Simulation summary

| Formula | Symmetry | Case | Method | Remark | Result | expt. |
|---|---|---|---|---|---|---|
| KRbCd₂O₃ | R-3m | under 2 GPa pressure | DFT (LDA) | - | calculated bandgap 0.0 eV | - |
| Hf₂ZrTiN₄ | P2/m | (100) biaxial strain, ε = +1% | DFT-PBEsol | - | lattice parameter a 5.413 Å; lattice parameter b 3.183 Å; unit-cell parameter c 5.505 Å; calculated density 10.28 g/cc; mean nearest-neighbor separation 2.222 Å; minimum distance from Zr to its nearest neighbors 2.260 Å | - |
| Sc₂AlGaN₄ | P3m1 | - | MACE-MPA-0 (machine-learned potential) | - | formation energy per atom -1.3 eV per atom | - |
| Sc₂GaBiO₆ | Cm | - | SevenNet-0 (machine-learned potential) | without LO-TO splitting | highest-frequency Γ mode without LO–TO splitting 615 cm-1 | - |
| In₂AlSbAs₂ | Cm | - | DFT-PBE | - | calculated bandgap 0.0 eV | - |
| ordered Sn₀.₁₂₅Si₀.₃₇₅Ge₀.₅ | Cm | Cm atomic arrangement with 38% mixed pairs | DFT-PBE | - | average volume per atom 24 A^3/atom | - |
| Mg₂CdZnO₄ | Pm | +1.6% biaxial (001) strain at constant perpendicular cell length | HSE06@PBE | - | calculated minimum direct band gap 2.615 eV | - |
| rocksalt MgO | - | (111) biaxial strain, ε = +1.2% | PET-OMAD-S (machine-learned potential) | - | E(ε) − E(0) 3.273 meV per atom; mean in-plane stress σ∥ (positive = tensile) 4.545 GPa | - |
| PbSn₄Te₅ | I4/mmm | (100) biaxial strain, ε = +1% | rSCAN | - | E(ε) − E(0) 1.757 meV per atom; mean in-plane stress σ∥ (positive = tensile) 0.853 GPa | - |
| NaLaTi₂O₆ | I-42m | under 2 GPa pressure | optB88-vdW | doubtful | hole eff. mass (directional harmonic avg.) 2.003 m_0 | - |
| zinc-blende GaP | F-43m | - | PET-OMat-S (machine-learned potential) | - | average volume per atom 21 A^3/atom | volume = 20.24 Å³/atom (diffraction) |
| TiTaVSi₆ | P2 | (001) biaxial strain, ε = -2% | DFT-PBEsol | - | average volume per atom 13 A^3/atom | - |
| HfNb₂TiO₈ | Pm | uniaxial [100] strain of +1.2% | DFT-r2SCAN | - | first-shell Ti bond distance (max.) 2.033 Å; mean ε_trans -0.482 % | - |
| ordered Si₀.₅Sn₀.₅ | F-43m | uniaxial [111] strain of -1% | PBE0 | - | calculated bandgap 1.5 eV | - |
| ZrGeO₄ | P4/nbm | - | DFT-PBEsol | doubtful | hole eff. mass (directional harmonic avg.) 1.987 m_0 | - |
| trigonal BaSi₂ | - | - | DFT-PBE | - | average volume per atom 26 A^3/atom | volume = 25.20 Å³/atom (diffraction) |
| HfVN2 | P-6m2 | - | DFT-r2SCAN | - | formation energy per atom -1.4 eV per atom | - |
| Ta₂O₅ | Pmm2 | - | DFT (LDA) | - | hole eff. mass (directional harmonic avg.) 1.847 m_0 | - |
| HfPdTe₄ | P-3m1 | - | rev-vdW-DF2 | - | N(E) within ~0.2 eV of EF 0.326 states/eV per atom; direction-averaged Drude plasma frequency 2.548 eV; ab-plane unscreened plasma frequency 2.746 eV; ωp ∥ c 2.095 eV; direction-averaged ρλ 38.12 10⁻¹⁶ Ω m²; product of resistivity and electron mean free path in the ab plane 32.27 10⁻¹⁶ Ω m² | - |
| InGaCdO4 | R3m | - | DFT-PBE | - | average volume per atom 13 A^3/atom | - |
| MgZn3O4 | P3m1 | -1% uniaxial strain along [0001] | DFT-PBEsol | - | mean ε_trans 0.321 % | - |
| Al4TeSeS2 | P3m1 | - | r2SCAN+D4 | - | calculated minimum direct band gap 1.834 eV | - |
| γ′-Fe₄N | Pm-3m | treated as non-magnetic | PW91 | doubtful: it includes the strain energy of another functional's geometry | energy difference E − E(FM start) 305.9 meV per Fe atom | - |
| Li₂NbVO₆ | R3 | - | SevenNet-l3i5 (machine-learned potential) | - | elastic constant C44 12.78 GPa; VRH Poisson's ratio 0.330; polycrystalline longitudinal elastic wave velocity vl 5.370 km s⁻¹; polycrystalline transverse sound velocity 2.703 km s⁻¹; elastic-constant Debye temperature TD 405.9 K | - |
| HfMoS₄ | Pm | (001) biaxial strain, ε = +2% | PBE+D3(BJ) | - | N(E) within ~0.2 eV of EF 0.578 states/eV per atom; E(ε) − E(0) 9.686 meV per atom; mean in-plane stress σ∥ (positive = tensile) 4.143 GPa | - |
| Ga2AlN3 | Cm | +0.75% biaxial strain in the (001) plane | MACE-MPA-0 (machine-learned potential) | - | average volume per atom 11 A^3/atom | - |
| NiFe | P4/nmm | +2% biaxial (110) strain at constant perpendicular cell length | DFT-PBEsol | - | N(E) within ~0.2 eV of EF 0.959 states/eV per atom; Fermi velocity averaged over the Fermi surface 2.942 10⁵ m/s; spin polarization near the Fermi level -53.87 %; largest atomic spin magnetic moment 2.608 Bohr magnetons | unstrained Fe0.5Ni0.5 (alloy, Fm-3m): ordered moment = 2.6 μB (for Fe, neutron diffraction and magnetometry) |
| Fe₃Ge₂ | P-6m2 | - | DFT (LDA) | - | polycrystalline transverse sound velocity 3.154 km s⁻¹; elastic-constant Debye temperature TD 449.9 K | - |
| Ga₂AlAs₃ | Imm2 | (001) biaxial strain, ε = -2% | GFN1-xTB (tight binding) | - | average volume per atom 23 A^3/atom | - |
| rhombohedral BiFeO₃ | R3c | uniaxial [0001] strain of +1% | DFT-r2SCAN | not the ground state | mean ε_trans -0.150 % | - |
| LiAgClBr | P4/mmm | (100) biaxial strain, ε = -1.2% | MACE-MPA-0 (machine-learned potential) | - | frequency of the lowest Γ-point optical mode (negative values denote imaginary frequencies) -149.9 cm-1 | - |
| Ge₄S₂SeTe | Pm | (001) biaxial strain, ε = +1% | rev-vdW-DF2 | - | average volume per atom 24 A^3/atom | - |